First-principles data

According to GGA-PBE, VAu4 (I4/m, No. 87) has a largest atomic moment of 2.19 μB, a magnetisation of 0.00 T, a size of the spin polarisation at Fermi level of 0.0 % and a lead of parallel spins over the best other order of -84 meV per magnetic atom. Measurements on VAu4 (I4/m) find an ordered moment of 1 μB (for V, pulsed-field magnetization) and a saturation moment per atom of 0.2 μB (0 K, approximate value, ordered alloy).
At the r2SCAN+U level, MgVCl4 (P2/m, No. 10) shows a largest atomic moment of 2.41 μB, a magnetisation of 0.00 T and a lead of parallel spins over the best other order of -114 meV per magnetic atom.
According to r²SCAN, GdMgCu2 (Fm-3m, No. 225) (remark: the magnetic order is undecided) has a largest atomic moment of 7.14 μB, a magnetisation of 1.22 T, a size of the spin polarisation at Fermi level of 2 % and a lead of parallel spins over the best other order of 0.0 meV per magnetic atom.
According to r2SCAN+rVV10, MgV2Te2Se (Ama2, No. 40) has a largest atomic moment of 2.51 μB, a magnetisation of 0.00 T and a lead of parallel spins over the best other order of -142 meV per magnetic atom.
At the r²SCAN level, BaNiS2 (P4/nmm, No. 129) shows a largest atomic moment of 1.09 μB, a magnetisation of 0.00 T and a lead of parallel spins over the best other order of -48 meV per magnetic atom.
According to GGA-PBE, spinel cadmium chromium sulfide has a largest atomic moment of 2.72 μB, a magnetisation of 0.51 T and a lead of parallel spins over the best other order of 10 meV per magnetic atom. Experiment gives it an ordered moment of 3 μB (normal cubic spinel, single crystal, for Cr, 2 K, SQUID magnetometry) and a saturation moment per atom of 0.86 μB (spinel).
According to r²SCAN, MnFe (P4/mmm, No. 123) has a largest atomic moment of 3.53 μB and a size of the spin polarisation at Fermi level of 0.0 %.
At the r2SCAN+rVV10 level, BaMnS2 (P4/nmm) shows a largest atomic moment of 4.00 μB, a magnetisation of 0.00 T and a lead of parallel spins over the best other order of -148 meV per magnetic atom.